Calculated properties

With DFT-PBEsol, we obtain for NiCu in P63/mmc a ρ_calc of 9.441 g cm⁻³, an average nearest-neighbour interatomic distance of 2.467 Å, a unit-cell edge length a of 2.467 Å, a unit-cell parameter c of 8.161 Å and an average nearest-neighbor distance at the 12-coordinate Ni site of 2.477 Å.
Calculations on Fe2MnNi intermetallic in R-3m, rhombohedral with DFT-PBEsol (remark: doubtful) yield a ρ_calc of 9.075 g cm⁻³, an average nearest-neighbour interatomic distance of 2.428 Å, a unit-cell edge length a of 2.434 Å, a unit-cell parameter c of 24.10 Å and an average nearest-neighbor distance at the 12-coordinate Mn site of 2.430 Å.
With rVV10, we obtain for CPbSiSn in P3m1, trigonal a ρ_calc of 7.020 g cm⁻³, an average nearest-neighbour interatomic distance of 2.372 Å, a unit-cell edge length a of 3.308 Å, a unit-cell parameter c of 27.41 Å and a mean first-shell distance ⟨R⟩ for the Pb site of 3.150 Å.
With r2SCAN+D3(BJ), we obtain for trigonal selenium in P3_221, trigonal a ρ_calc of 4.856 g cm⁻³, an average nearest-neighbour interatomic distance of 2.384 Å, a unit-cell edge length a of 4.316 Å, a unit-cell parameter c of 5.022 Å and a shortest interatomic distance involving Se of 2.384 Å. When it is measured, the density is 4.79 g/cm³ (metallic, 298 K) and a = 4.36 Å (hexagonal, 298 K).
Calculations on VPt3Se8 (vanadium platinum selenide) in P2/m, monoclinic with PBE+D3(BJ) yield a ρ_calc of 8.771 g cm⁻³, an average nearest-neighbour interatomic distance of 2.518 Å, a unit-cell edge length a of 5.071 Å, a unit cell dimension b of 3.685 Å, a unit-cell parameter c of 12.85 Å and a conventional unit cell angle β of 90.34 degrees.
Calculations on TiCoCu2Al8 intermetallic in P422, tetragonal with DFT-PBEsol yield a ρ_calc of 4.150 g cm⁻³, an average nearest-neighbour interatomic distance of 2.504 Å, a unit-cell edge length a of 6.075 Å, a unit-cell parameter c of 4.876 Å and an average nearest-neighbor distance at the 10-coordinate Co site of 2.534 Å.
With PBE+D3(BJ), we obtain for Hf2SSe3 in P3m1 a ρ_calc of 7.367 g cm⁻³, an average nearest-neighbour interatomic distance of 2.622 Å, a unit-cell edge length a of 3.684 Å, a unit-cell parameter c of 24.01 Å and an average nearest-neighbor distance at the 6-coordinate Hf site of 2.634 Å.
With DFT-PBE, we obtain for Bi2FeGaO6 (bismuth iron gallium oxide) in R3, rhombohedral a ρ_calc of 8.242 g cm⁻³, an average nearest-neighbour interatomic distance of 2.026 Å, a unit-cell edge length a of 5.623 Å, a unit-cell parameter c of 14.11 Å and an average nearest-neighbor distance at the 6-coordinate Ga site of 2.048 Å.
Calculations on ordered Zr0.5Ti0.5Se2 in P-4m2, tetragonal with DFT-PBEsol yield a ρ_calc of 5.746 g cm⁻³, an average nearest-neighbour interatomic distance of 2.612 Å, a unit-cell edge length a of 4.497 Å, a unit-cell parameter c of 6.502 Å and an average nearest-neighbor distance at the 4-coordinate Ti site of 2.582 Å.
Calculations on WC-type niobium nitride with DFT-PBEsol yield a ρ_calc of 8.339 g cm⁻³, an average nearest-neighbour interatomic distance of 2.215 Å, a unit-cell edge length a of 2.934 Å, a unit-cell parameter c of 2.856 Å and a shortest interatomic distance involving Nb of 2.215 Å. In experiments on NbN (P-6m2), a = 2.94, c = 2.79 Å (diffraction). In experiments on NbN (hexagonal), the density is 8.43 g/cm³.
With DFT (r2SCAN), we obtain for La2Y2Sc2O9 (lanthanum yttrium scandium oxide) in P3m1, trigonal a ρ_calc of 5.588 g cm⁻³, an average nearest-neighbour interatomic distance of 2.237 Å, a unit-cell edge length a of 3.681 Å, a unit-cell parameter c of 17.46 Å and an average nearest-neighbor distance at the 4-coordinate Sc site of 2.130 Å.
With DFT-PBEsol, we obtain for As3B3GaSb in R3m, rhombohedral a ρ_calc of 5.532 g cm⁻³, an average nearest-neighbour interatomic distance of 2.179 Å, a unit-cell edge length a of 7.260 Å, a unit-cell parameter c of 8.851 Å and an average nearest-neighbor distance at the 4-coordinate As site of 2.196 Å.
Calculations on SrSc2NbO6 (strontium scandium niobium oxide) in Pmc2_1, orthorhombic with DFT-PBEsol yield a ρ_calc of 5.163 g cm⁻³, an average nearest-neighbour interatomic distance of 2.105 Å, a unit-cell edge length a of 7.936 Å, a unit cell dimension b of 5.282 Å, a unit-cell parameter c of 5.623 Å and an average nearest-neighbor distance at the 6-coordinate Nb site of 2.149 Å.
With DFT-PBEsol, we obtain for MoCoNiSi6 (molybdenum cobalt nickel silicide) in Imm2, orthorhombic a ρ_calc of 5.163 g cm⁻³, an average nearest-neighbour interatomic distance of 2.326 Å, a unit-cell edge length a of 3.619 Å, a unit cell dimension b of 6.232 Å, a unit-cell parameter c of 10.90 Å and an average nearest-neighbor distance at the 8-coordinate Mo site of 2.541 Å.
Calculations on zinc-blende SnC in F-43m (-0.8% uniaxial strain along [110]) with DFT-PBEsol yield a ρ_calc of 6.837 g cm⁻³, an average nearest-neighbour interatomic distance of 2.174 Å, a minimum distance from C to its nearest neighbors of 2.174 Å, a longest C bond length in the first coordination shell of 2.179 Å and an average strain perpendicular to the loading direction of 0.222 %.
With DFT-PBE, we obtain for B2 AgMg (+1.5% (001) biaxial strain) a ρ_calc of 5.861 g cm⁻³, an average nearest-neighbour interatomic distance of 2.898 Å, a minimum distance from Mg to its nearest neighbors of 2.898 Å, a longest Mg bond length in the first coordination shell of 2.898 Å and a strain perpendicular to the (001) plane of -1.873 %. Experimentally, unstrained AgMg (beta', Pm-3m) has a density of 6.033 g/cm³ (single crystal, 300 K).